A sheet of ZrSn3Se8 (P-3m1, trigonal) (2L) was studied in PET-OMAD-S+D3(BJ) (machine-learned potential), where its cleavage energy equals 0.62 J/m2.

A neutral C vacancy (next to 6 V) in TiVRuC (P-3m1) (32-atom cell, from the pure elements) was studied in DFT-r2SCAN, where its defect formation energy equals 2.12 eV.

Within DFT-PBE, the (110) surface of ZnTe (F-43m, cubic) (8.7-Å-thick slab) is found to have an ionization energy of 5.23 eV. Experimentally, the (110) surface of ZnTe (F-43m) has an ionisation energy of 5.76 eV ((110) face).

Within DFT-PBEsol, Ru2CoPtAl4 (P4/mmm, tetragonal) is found to have an elastic constant C33 of 360.2 GPa, an elastic constant C44 of 117.3 GPa, a Poisson's ratio (Hill average) of 0.275, a longitudinal speed of sound in a polycrystal of 6.277 km/s, a transverse speed of sound in a polycrystal of 3.495 km/s and an elastic Debye temperature of 493.2 K.

A sheet of InGaSSe (P63mc) (4 layers) was studied in r²SCAN+D3(BJ) (remark: doubtful), where its electron affinity equals 4.51 eV.

Within DFT-r2SCAN, the (101) surface of anti-ThCr2Si2-type La2BiO2 (3.9-Å-thick slab) (remark: doubtful: it includes the strain energy of another functional's geometry) is found to have a surface energy of 0.80 J/m2.

rock-salt CsCl was studied in DFT-HSE06, where its calculated band gap equals 6.31 eV. In the lab, CsCl (Pm-3m) shows a band gap of 8.2 eV.

Within optB88-vdW, GeSb (Fm-3m, cubic) is found to have a density of states within about 0.2 eV of the Fermi level of 0.489 states/eV per atom and a mean Fermi velocity of 14.43 10⁵ m/s.

Within DFT-PBEsol, a substitutional P impurity at the O site (site 1 of 5) in HfWO5 (Pmc21, orthorhombic) (5% P substitution) is found to have a net spin moment of the cell of 1.004 μB and a largest spin moment on one atom of 0.382 μB.

Within DFT-HSE06, a substitutional Fe impurity at the Zn site (site 1 of 3) in Zn3TeO6 (R3, rhombohedral) (8.33% Fe substitution) is found to have a calculated gap between filled and empty levels of 0.415 eV, a net spin moment of the cell of 4 μB and a largest spin moment on one atom of 3.457 μB.

Within DFT-PBEsol, Al5P3Sb2 (I-4m2) is found to have a lattice constant a of 4.064 Å and a lattice constant c of 28.67 Å.

Within DFT-r2SCAN, the (010) surface of LaNiC2 (Amm2, orthorhombic) (6.9-Å-thick slab) is found to have a work function of 3.38 eV.

Within DFT-PBEsol, neutral Si on the Fe site in full-Heusler FeCo2Si (periodic cell with 32 atoms) is found to have a mean outward shift of the defect site's first shell of neighbours of -0.049 Å and a largest shift of a host atom of 0.049 Å.

Within DFT-PBEsol, a sheet of ordered BiBr0.5I0.5Cl2 is found to have a mean distance to the nearest neighbour of 2.768 Å, a height between the outermost atoms of 3.623 Å, a lattice constant a of 7.007 Å, a lattice constant b of 7.138 Å, a mean distance from I to its 2 nearest neighbours of 3.052 Å and a mean distance from Cl to its 2 nearest neighbours of 2.728 Å.

Within RPBE, the (001) surface of NaCl-type YBi (9.5-Å-thick slab) is found to have a work function of 3.62 eV.

Within HSE06@PBE, tetragonal CsHF2 is found to have a calculated widest gap near the Fermi level of 8.808 eV and a calculated gap between filled and empty levels of 8.808 eV.

Within PET-OMat-S (machine-learned potential), Pt2Co2Cu11Ni (I4/mmm) is found to have a shear modulus (Hill average) of 56.99 GPa, a Young's modulus (Hill average) of 153.3 GPa, a highest zone-centre vibration of the computed cell of 255.6 cm⁻¹, an energy of mixing from PtCoNi6 and PtCoCu6 in the P4/mmm structure of 4.167 meV/atom, a Poisson's ratio (Hill average) of 0.345 and a longitudinal speed of sound in a polycrystal of 4.726 km/s.

The (100) surface of D023-ZrGa3 (6.0-Å-thick slab) was studied in DFT-r2SCAN, where its work function equals 4.29 eV.

ordered Mg0.5Zn0.5O (P4/mmm, tetragonal) was studied in PW91, where its volume equals 9.8 Å³/atom.

The (11-20) surface of Al2CS (R3m, rhombohedral) (6.9-Å-thick slab) was studied in DFT-r2SCAN, where its electron affinity equals 3.59 eV.

Within GLLB-SC, CuPt-ordered Ga2PAs (R3m) is found to have a calculated band gap of 1.42 eV. Experimentally, GaP0.5As0.5 (alloy, F-43m) has a band gap of 2.05 eV.

α-quartz GeO2 was studied in MACE-MPA-0+D3(BJ) (machine-learned potential), where its volume equals 13.8 Å³/atom. In experiments on it, the volume is 13.54 Å³/atom (298 K, diffraction).

Mg6As2BiSb (C2, monoclinic) was studied in DFT-PBE, where its lattice constant a equals 9.066 Å, its lattice constant b equals 13.13 Å and its lattice constant c equals 6.423 Å.

A neutral interstitial H atom in Hf2NbN3 (Immm, orthorhombic) (relative to the pure elements, supercell of 30 atoms) was studied in DFT (LDA) (remark: doubtful: it includes the strain energy of another functional's geometry), where its defect formation energy equals 1.21 eV.